First-principles data

## TiO2(B) in C2/m
LAK results
remark: doubtful: it includes the strain energy of another functional's geometry
formation energy: -3.42 eV per atom
experimental value: TiO2 (phase not stated): formation enthalpy -939.7 kJ/mol (298.15 K)

## WMoB (tungsten molybdenum boride) in P3m1, trigonal, neutral B vacancy, 27-atom simulation cell, with respect to the elemental phases
PET-OMAD-S (machine-learned potential) results
formation energy: 2.00 eV

## YSc5N6 (yttrium scandium nitride) in C2/m, monoclinic
r²SCAN results
formation energy: -2.15 eV per atom

## HfSeS, sheet
HSEsol results
calculated band gap: 1.53 eV

## HfTiW2O8 (hafnium titanium tungsten oxide) in P1, triclinic
DFT-LDA results
remark: doubtful: it includes the strain energy of another functional's geometry
energy of mixing from HfWO4 and TiWO4 in the Pc structure: 3.441 meV/atom

## (100)-oriented intermetallic CoCu surface in C2/m, monoclinic, slab thickness = 10.1 Å
MEAM (force field) results
surface energy: 1.38 J/m²

## AgTlTe (silver thallium telluride) in Pnma, orthorhombic, (010) slab, slab thickness = 9.9 Å
DFT-LDA results
remark: doubtful: the cells may differ in a second way, such as a distortion that only some of them made, so their differences needn't come from the stated change
calculated smallest direct gap: 1.141 eV

## open-framework Si (Si24) in Cmcm, orthorhombic, neutral single vacancy (site 1 of 3), 60-atom simulation cell, with respect to the elemental phases
MACE-MPA-0 (machine-learned potential) results
formation energy: 2.44 eV

## orthorhombic LaRhO3
PET-MAD-S 1.6 (machine-learned potential) results
volume: 12.5 Å³ per atom
experimental value: volume 12.43 Å³/atom (294 K, diffraction)

## Ba3Sr3Pb2O2 (barium strontium lead oxide) in P-4m2, tetragonal
SevenNet-l3i5 (machine-learned potential) results
formation energy: -1.40 eV per atom

## (010)-oriented ordered Sn0.5Si0.5O2 surface in Cmmm, orthorhombic, slab thickness = 6.4 Å
r²SCAN results
ionization potential: 7.84 eV

## ordered Ga0.8Al0.2As in R3m, rhombohedral, neutral Ga vacancy (site 3 of 4), periodic cell with 30 atoms
GGA-PBEsol results
remark: doubtful
net spin moment of the cell: 0.333 μB
largest spin moment on one atom: 0.049 μB